ZrSiC2 in Cm (at 6 GPa) was studied in DFT-LDA (remark: doubtful: the gap is so narrow that the bands may be inverted), where its electron effective mass equals 1.93 electron masses.
Within DFT-LDA, cubic SrTiO3 in Pm-3m (+2% uniaxial strain along [001], other dimensions held) is found to have an electron effective mass of 0.57 electron masses. Experimentally, SrTiO3 (Pm-3m) has an electron mass of 1.5 mₑ (a cyclotron mass, at a low temperature, by quantum oscillations, on electron-doped single crystals).
ordered InSe0.75S0.25 in P3m1, #156 (under uniaxial strain of +1% in the [1-100] direction, other dimensions fixed) was studied in PBE+D3(BJ), where its electron effective mass equals 0.07 electron masses.
perovskite thallium manganese trifluoride (+1.5% strain applied along the [001] axis) was studied in DFT (PBE) (remark: doubtful), where its electron effective mass equals 0.50 electron masses.
Within DFT (r2SCAN), KF in Fm-3m (at 4 GPa) is found to have an electron effective mass of 0.53 electron masses.
Li8PbO6 in R-3 was studied in DFT (r2SCAN), where its electron effective mass equals 0.73 electron masses.
Within DFT (PBEsol), LaSbSc2O6 in R32, #155 is found to have an electron effective mass of 0.45 electron masses.
Within LAK, a nanosheet of BiAs5Se2Te7 (fixed BiSb5Se2Te7 cell) is found to have an electron effective mass of 0.16 electron masses.
Pb3SnTi2O9 in Pmm2, #25 was studied in revTPSS, where its electron effective mass equals 0.72 electron masses.
Within DFT-LDA, ordered GeS0.25Se0.5Te0.25 in Pm, #6 (+2% isotropic strain within the (001) plane) is found to have an electron effective mass of 0.23 electron masses.
Within SCAN, HfSn3O8 in P-42m, #111 (P = 6 GPa) is found to have an electron effective mass of 0.26 electron masses.
ordered SnGe1.5Si0.5N4 in Pm, #6 ((001)-plane biaxial strain: +2%, cell clamped out of plane) was studied in DFT (PBE), where its electron effective mass equals 0.19 electron masses.
Within PW91, Sr2TiSnO6 in Pmm2, #25 (P = 7.5 GPa) is found to have an electron effective mass of 0.74 electron masses.
Within PBE+D3(BJ), β-lithium alanate is found to have an electron effective mass of 0.51 electron masses.
SrAl2SnO6 in R3, #146 was studied in DFT (PBEsol), where its electron effective mass equals 0.34 electron masses.
GaAlN2 in P3m1 (+2% biaxial strain in the (0001) plane) was studied in DFT-LDA, where its electron effective mass equals 0.25 electron masses.
ScB6N7 in Fmm2, #42 was studied in r2SCAN+D3(BJ), where its electron effective mass equals 0.70 electron masses.
ordered K0.5Li0.5CuTe in P-3m1, #164 was studied in WC, where its electron effective mass equals 0.13 electron masses.
Within PW91, Ga6NP5 in C222, #21 (+1.2% isotropic strain within the (001) plane) is found to have an electron effective mass of 0.09 electron masses.
Within DFT (PBE), Os2P2NF in Pc, #7 is found to have an electron effective mass of 1.07 electron masses.
Within PBE+D3(BJ), GaBNAs in P-6m2 is found to have an electron effective mass of 0.17 electron masses.
Within BLYP, Ca3SrNb2O9 in P-3m1, #164 is found to have an electron effective mass of 0.79 electron masses.
ordered Sc0.5Ga0.5N in R-3m, #166 (fixed ScAlN2 cell) was studied in DFT (PBEsol), where its electron effective mass equals 0.47 electron masses.
AlBAs2 in R3m, #160 (+3.6% strain applied along the [1-100] axis) was studied in GLLB-SC, where its electron effective mass equals 0.09 electron masses.